MnO2 (space group Pnnm) by r2SCAN → highest spin moment of any atom 2.707 μB [experiment: MnO2 (P42/mnm): ordered moment = 2.34 μB (for Mn)]
SnAl4SiTe2 (space group I-4), -1% biaxial strain in the (001) plane by TASK → calculated band gap E_g 1.65 eV
ReWMoNbSe8 (space group Pmm2), -0.75% biaxial strain in the (010) plane by rVV10 → cell volume per atom 21.2 Å3/atom
Sc3MgO (space group Pm-3m) by revTPSS (remark: doubtful: it includes the strain energy of another functional's geometry) → formation energy from the elements -1.27 eV per atom
Nb2N (space group I41/amd) by MS-PBEl → calculated band gap E_g 0.00 eV [experiment: Nb2N (phase not stated): band gap = 0 eV (a metal, no gap)]
ZrSnSSe3 (space group Cm), +1.6% biaxial strain in the (100) plane by r²SCAN+D3(BJ) → largest Sn–ligand distance in the first coordination shell 2.786 angstrom, out-of-plane strain normal to (100) -1.453 %
AlIrY (space group P-62m) by HSE06 (remark: doubtful: it includes the strain energy of another functional's geometry) → formation energy from the elements -1.02 eV per atom
Ti3PbO7 (space group P21/m), +3% uniaxial strain along [010] by r2SCAN → largest Ti–ligand distance in the first coordination shell 2.268 angstrom, mean transverse strain ε_trans -1.032 %
SnZr (space group Cmcm) by HSE06 → DOS near E_F (about ±0.2 eV) 0.387 states/eV per atom, mean Fermi velocity ⟨v_F⟩ 4.165 10⁵ m/s
Pd3Ni3Co2 (space group P2/m), +1% uniaxial strain along [010] by PBEsol → magnetic moment per atom 0.82 μ_B/atom
C2N4O4S3 (space group C2/c), at 4.5 GPa by PET-OMAD-S+D3(BJ) (machine-learned potential) → cell volume per atom 12.0 Å3/atom [experiment: C2N4O4S3 (C2/c) at ambient pressure: volume = 15.61 Å³/atom (293 K, diffraction)]
AgV3 (space group Pm-3m), at 7.5 GPa by PBEsol+SOC → DOS near E_F (about ±0.2 eV) 1.619 states/eV per atom, mean Fermi velocity ⟨v_F⟩ 2.446 10⁵ m/s
Mn2HgC (space group R-3m) by r2SCAN → magnetic moment per atom 1.35 μ_B/atom
Al3Co2 (space group P-3m1) by PET-OMat-S (machine-learned potential) → formation energy from the elements -0.45 eV per atom
SmCoSi (space group P4/nmm), at 6 GPa by r2SCAN → DOS near E_F (about ±0.2 eV) 1.494 states/eV per atom, spin polarization ratio near the Fermi energy 63.55 %, highest spin moment of any atom 5.435 μB
Al2Cr3NbC2 (space group P3m1) by HSEsol+SOC → calculated band gap E_g 0.00 eV